Cd3ZnS2Te2 (space group Pmm2)
functional: DFT (PBEsol)
formation energy per atom: -0.49 eV atom⁻¹

TiO2 (space group Pmn21), on the lattice of HfO2
functional: DFT (PBEsol)
average nearest-neighbor distance: 1.911 Å
mean bond length between the Ti site and its 7 nearest neighbours: 2.175 Å

Ba1 Cu3 O6 Sr2 (space group C2/m, No. 12)
functional: HSE12
DOS within ~0.4 eV of EF: 0.137 states/eV per atom
energy relative to the composition-weighted average of SrCuO2 and BaCuO2 in their P4/mmm forms: 13.63 meV per atom

copper gallium disulfide (space group R-3m, No. 166)
functional: r2SCAN+rVV10
calculated electronic band gap: 0.86 eV
experiment: CuGaS2 (chalcopyrite, I-42d): band gap = 2.43 eV

Cl6 Cs1 Ga1 Pb1 (space group P312, No. 149), keeping the CsPbInCl6 lattice
functional: HSE06 hybrid DFT
calculated electronic band gap: 4.64 eV

Ca4Pt (space group P2/m)
functional: GAM
calculated electronic band gap: 0.00 eV

In2 La1 O6 Sc1 (space group R-3, No. 148)
functional: DFT (PBEsol)
calculated minimum direct band gap: 2.882 eV

YCo2Ge2 (space group I4/mmm), +3% biaxial strain in the (001) plane, other dimensions held
functional: HSE06 hybrid DFT
calculated electronic band gap: 0.00 eV

K2NiF4-type Rb2MgF4 (space group I4/mmm, No. 139), ε_[100] = +2%, uniaxial
functional: HSE06 hybrid DFT
remark: without LO-TO splitting
highest phonon wavenumber at q = 0 (without LO–TO splitting): 426 cm^-1

RbMgSbCl6 (space group P312), on the lattice of RbMgSbBr6
functional: DD-r2SCANH
calculated electronic band gap: 5.80 eV

Mg3 Se1 Te3 Zn1 (space group Cm, No. 8), -1.5% (100) biaxial strain
functional: r2SCAN meta-GGA
calculated minimum direct band gap: 2.208 eV

Al1 Y1 Zr2 (space group P4/mmm, No. 123)
functional: DFT (PBEsol)
DOS within ~0.2 eV of EF: 0.789 states/eV per atom
G_Hill: 48.71 GPa
aggregate Young's modulus Y (VRH): 122.5 GPa
c11: 133.1 GPa
c12: 72.40 GPa
c13: 56.85 GPa